Simulation summary

optB88-vdW gives Ba2CdO3 (space group P-3m1) a computed band-gap energy of 1.75 eV. DFT (r2SCAN) predicts that MoNi2Si3 (space group R3m) has a unit cell dimension a of 3.745 Å, a lattice constant c of 20.18 Å, a ρ_calc of 6.047 g cm⁻³, a mean NN distance of 2.320 Å and a mean nearest-neighbour (NN) distance of molybdenum for a coordination number of 10 of 2.622 Å. SCAN0 gives InAl2NAs2 (space group P3m1) (+3% biaxial strain in the (0001) plane, other dimensions held) a computed band-gap energy of 0.90 eV. hybrid DFT (HSE06) predicts that RuPdP (space group F-43m) (remark: doubtful) has an average DOS within approximately ±0.4 eV of the Fermi level of 0.377 states/eV per atom. TASK gives Ca4Zn2SbAsBi2 (space group Cm) a computed band-gap energy of 1.09 eV. Experimentally, unstrained MgVO3 (Cmmm) has a volume of 13.88 Å³/atom (diffraction). DFT (r2SCAN) gives MgVO3 (space group Cmcm) (under uniaxial strain of -1% in the [001] direction) a mean atomic volume of 13.8 Å^3/atom. DFT-PBEsol gives Ge5S4Se (space group I4/mmm) a formation energy from the elements of -0.27 eV per atom. SevenNet-l3i5 (machine-learned potential) predicts that Ca2ZnO3 (space group Immm) has a modulus of rigidity (Hill average) of 47.01 GPa, an E_Hill of 121.6 GPa, a Poisson's ratio from the Hill-averaged bulk and shear moduli of 0.293, a polycrystalline P-wave velocity of 6.286 km/s, a transverse wave speed cT in a polycrystalline solid of 3.401 km/s and a θD from the mean sound velocity of 478.4 K. DFT (r2SCAN) predicts that In4BP2Sb3 (space group R3m) has a mean atomic volume of 27.9 Å^3/atom. SevenNet-0 (machine-learned potential) predicts that Ti2CuB2 (space group P4/mbm) has a bulk elastic modulus of 191 GPa. DFT (LDA) gives wurtzite CdSe (space group P6_3mc) (under uniaxial strain of +0.75% in the [11-20] direction) an E_strained − E_unstrained of 0.217 meV/atom and a tension-positive uniaxial stress of 0.337 GPa. DFT-PBEsol gives Ba2HfMnO6 (space group Fm-3m) (remark: not the ground state) a Poisson's ratio from the Hill-averaged bulk and shear moduli of 0.239, a polycrystalline P-wave velocity of 6.449 km/s, a transverse wave speed cT in a polycrystalline solid of 3.778 km/s and a θD from the mean sound velocity of 533.2 K. PET-OMAD-S (machine-learned potential) predicts that InGaAsBi (space group I2_12_12_1) (remark: metallic, and in good metals electrons carry most of the heat; the lattice part leaves out scattering by electrons, so may be too high) has a lowest zone-center optical phonon frequency (negative if imaginary) of 35.54 1/cm, a direction-averaged lattice contribution to the thermal conductivity at 300 K of 3.323 W/mK and an orientation-averaged phonon thermal conductivity at 300 K for isotopically pure material of 3.326 W/mK. DFT (r2SCAN) gives Ca5Se4Te (space group I4/m) (-3% biaxial strain parallel to (001)) (remark: without LO-TO splitting) a highest Γ-point phonon frequency of 243 1/cm. DFT-PBEsol gives In5GaAs3PSb2 (space group P1) a bulk elastic modulus of 54 GPa. hybrid DFT (HSE06) predicts that TiAl3-type Pd3In (+2.25% [110] uniaxial strain, lateral dimensions fixed) (remark: without LO-TO splitting) has a highest Γ-point phonon frequency of 189 1/cm. DFT (r2SCAN) gives Ti2ZnSb3 (space group P-4m2) a mean atomic volume of 20.2 Å^3/atom. PBE0 gives SiS2 (space group P2_1/c) a computed band-gap energy of 4.83 eV. DFT (LDA) predicts that WVS3Se (space group P3m1) (+0.5% biaxial strain in the (0001) plane) has a total magnetic moment per atom of 0.10 Bohr magnetons per atom. DFT (r2SCAN) gives Co2Ni2GePb (space group P4mm) a computed band-gap energy of 0.00 eV. vdW-DF3-opt1 gives HfZr3Ag2 (space group P4mm) a mean atomic volume of 20.5 Å^3/atom. hybrid DFT (HSE06) gives In5GaP4As2 (space group P1) an ω_max(Γ) of the simulation cell of 337.0 1/cm and an energy relative to the composition-weighted average of Ga3P2As and In3P2As in their C222 forms of 9.976 meV/atom. r2SCAN+D3(BJ) gives Hf2TiTe6 (space group P-3m1) (+2% biaxial strain in the (0001) plane) a strain perpendicular to the (0001) plane of -1.338 %. DFT (LDA) predicts that Ga2TeS (space group R3m) has a computed band-gap energy of 0.00 eV.